Calculated properties

formula, space group, case, measured, theory, remark, result
BaPtSnGe2, I4mm, -, -, r²SCAN+SOC, -, density of states within about 0.2 eV of the Fermi energy 0.352 states/eV per atom
CaOSZn, P6_3mc, -, -, SevenNet-0+D3(BJ) (machine-learned potential), -, enthalpy of formation -1.98 eV atom⁻¹
AlLa2Ni2, Immm, -, -, r²SCAN, -, atomic volume 20.9 Å³/atom
L12 MnNi3, -, -1% uniaxial deformation along [001], unstrained MnNi3 (Pm-3m): volume 11.60 Å³/atom (diffraction), r²SCAN+rVV10, -, atomic volume 11.0 Å³/atom
AgAlSe2, P3m1, +1% uniaxial strain along [1-100], -, r²SCAN, without LO-TO splitting, ω_max(Γ) 360 cm^-1
ordered CdSe0.5Te0.5, Pmmn, -, -, r²SCAN, -, volumetric mass density 7.007 g/cm³; mean nearest-neighbor separation 2.865 Å; a 4.132 Å; b-axis lattice constant 5.909 Å; unit-cell edge length c 8.374 Å; Cd-site bond length averaged over the 6 nearest neighbours 2.948 Å
BeTlAlSe4, I-4, -, -, BEEF-vdW, -, calculated band gap 0.73 eV
BCa2Cu, R3m, -, -, SevenNet-l3i5 (machine-learned potential), -, C44 4.32 GPa; VRH Poisson's ratio 0.287